Simulation summary

crystal  symmetry  system  functional  remark  result  experiment
Zn$_{3}$MgS$_{3}$Te  No. 6  lithium substituting for zinc (Li$_{Zn}$) (site 3 of 3), 16.7% Li-doped  BLYP  doubtful  calculated width of the largest electronic gap close to E$_{F}$ 1.203 eV  -
magnesium heptaboride (MgB$_{7}$)  No. 74  mercury substituting for boron (Hg$_{B}$) (site 1 of 5), substitution level 1/28  LDA+SOC  -  calculated width of the largest electronic gap close to E$_{F}$ 0.604 eV; calculated occupied-unoccupied gap 0.000 eV  undoped MgB7 (Imma): band gap 1.9 eV (single crystal, UV-vis spectroscopy)
ZrHfS$_{2}$Se$_{2}$  -  bismuth substituting for zirconium (Bi$_{Zr}$) in a sheet, 16.7% Bi-doped  mBEEF  -  calculated width of the largest electronic gap close to E$_{F}$ 1.393 eV; calculated occupied-unoccupied gap 0.000 eV  -
RhLi$_{2}$K$_{2}$O$_{4}$  No. 12  fluorine substituting for oxygen (F$_{O}$) (3-fold site), substitution level 1/16  hybrid DFT (HSE06)  -  calculated width of the largest electronic gap close to E$_{F}$ 0.892 eV; calculated occupied-unoccupied gap 0.440 eV; cell spin magnetic moment 3 μ_B; highest spin magnetic moment among all atomic sites 0.711 μ_B  -
K$_{16}$BC$_{15}$  No. 3  -  WC  doubtful  calculated width of the largest electronic gap close to E$_{F}$ 2.360 eV  -
Ga$_{7}$InTeSe$_{7}$  No. 1  neutral missing selenium atom (v$_{Se}$) (site 5 of 7), 32 atoms per supercell  GW (G0W0 from r2SCAN)  -  calculated width of the largest electronic gap close to E$_{F}$ 0.817 eV; calculated occupied-unoccupied gap 0.817 eV  -
ordered ZnS0.25Se0.25Te0.5  R3m  neutral Va_Te (site 2 of 2), 32-atom simulation cell  DFT (PBEsol)  -  calculated width of the largest electronic gap close to E$_{F}$ 0.345 eV; calculated occupied-unoccupied gap 0.345 eV  -
InGaAlP3  Pm  -  LAK  -  calculated width of the largest electronic gap close to E$_{F}$ 2.179 eV; calculated occupied-unoccupied gap 2.179 eV  -